When KCo(SO4)2 [C2/m] is calculated with r2SCAN+U, the atomic volume is 13.5 Å3/atom. When CaFe2Ni3 [P6/mmm] is calculated with DFT (r2SCAN), the atomic volume is 14.2 Å3/atom. When C7H6NNaO3S2 [P212121] is calculated with r2SCAN+rVV10, the atomic volume is 11.2 Å3/atom. We ran DFT (r2SCAN) on La3Cu2In3 [C2/m] and found that its atomic volume is 25.9 Å3/atom. When Gd3Zn11 [Immm] is calculated with DFT (r2SCAN), the atomic volume is 17.7 Å3/atom. As measured, it has a volume of 18.25 Å³/atom (diffraction). We ran DFT (r2SCAN) on Rb3PbHg2F9 [P-3m1] and found that its atomic volume is 19.8 Å3/atom. When Mg2CdZnS4 [I-42m] is calculated with DFT (r2SCAN), the atomic volume is 22.5 Å3/atom. When NiCu3 [P-6m2] is calculated with DFT (r2SCAN), the atomic volume is 11.2 Å3/atom. We ran r2SCAN+U+rVV10 on RbTl2CrCl6 [P2_1/c] and found that its atomic volume is 28.4 Å3/atom. When ZrCu2Zn20 [Fd-3m] is calculated with DFT (r2SCAN), the atomic volume is 14.3 Å3/atom. We ran r2SCAN+rVV10 on La4SnSbS2 [P2/m] and found that its atomic volume is 30.1 Å3/atom. When DyTeI [Pmmn] is calculated with r2SCAN+rVV10, the atomic volume is 37.7 Å3/atom. We ran DFT (r2SCAN) on YSc5 [R32] and found that its atomic volume is 26.4 Å3/atom. We ran r2SCAN+rVV10 on Rb2Nb3Cl9 [C2/m] and found that its atomic volume is 26.1 Å3/atom. We ran DFT (r2SCAN) on Zr2TaAlB8 [P6/mmm] and found that its atomic volume is 9.5 Å3/atom. When Sc5Pt2As [I4/mcm] is calculated with DFT (r2SCAN), the atomic volume is 20.0 Å3/atom. We ran DFT (r2SCAN) on MoRh2Ir [Amm2] and found that its atomic volume is 14.1 Å3/atom. When Rb3ZnF7 [P4/mbm] is calculated with DFT (r2SCAN), the atomic volume is 17.2 Å3/atom. We ran DFT (r2SCAN) on Y2Fe14B [P4_2/mnm] and found that its atomic volume is 13.4 Å3/atom. When it is measured, the volume is 13.54 Å³/atom (diffraction). We ran DFT (r2SCAN) on TbRu2Ge2 [I4/mmm] and found that its atomic volume is 17.6 Å3/atom. Experiment gives it a volume of 17.55 Å³/atom (diffraction). We ran DFT (r2SCAN) on Ni2Ru2Ir [P2_1/m] and found that its atomic volume is 12.5 Å3/atom. We ran DFT (r2SCAN) on ErCuW2O8 [P-1] and found that its atomic volume is 12.7 Å3/atom. When La3Pt8Ge [R3m] is calculated with DFT (r2SCAN), the atomic volume is 19.9 Å3/atom. We ran DFT (r2SCAN) on TbPdGa [Pnma] and found that its atomic volume is 19.6 Å3/atom.